Simulation summary

| compound | symmetry | case | experimental value | theory | average volume per atom [Å3/atom] |
|---|---|---|---|---|---|
| MgB$_2$C$_2$ | I4/mcm | - | - | PET-OMAD-S (machine-learned potential) | 9.0 |
| D022 TaPd3 | I4/mmm | +2.4% uniaxial strain along [100] | unstrained TaPd3 (I4/mmm): volume 15.01 Å³/atom (diffraction) | PET-MAD-S 1.6 (machine-learned potential) | 15.3 |
| MgTl$_2$SiS$_4$ | I$\bar{4}$2m | - | - | DFT (LDA) | 22.1 |
| Rb$_3$SbSe$_4$ | I$\bar{4}$3m | - | - | DFT (r2SCAN) | 36.3 |
| La$_6$Al$_2$CO | Fm$\bar{3}$m | - | - | DFT (LDA) | 25.2 |
| Li$_5$CuO$_4$ | C2/m | -1% biaxial strain in the (100) plane | - | PBEsol+U | 9.5 |
| Mg3CdO4 | Cmmm | - | - | DFT (PBEsol) | 10.4 |
| ScZrIn | I4mm | - | - | DFT (r2SCAN) | 22.9 |
| ordered Sn$_{0.25}$Ge$_{0.75}$Se$_{0.5}$Te$_{0.5}$ | Cm | - | - | hybrid DFT (HSE06) | 26.7 |
| LuMgPO | R$\bar{3}$m | - | - | DFT (PBEsol) | 16.7 |
| ordered Mg$_{0.5}$Hg$_{0.5}$Se | Pmn2$_1$ | - | - | TPSS | 26.3 |
| Ga$_2$NAs | P3m1 | +0.5% biaxial strain in the (0001) plane | - | DFT (r2SCAN) | 16.8 |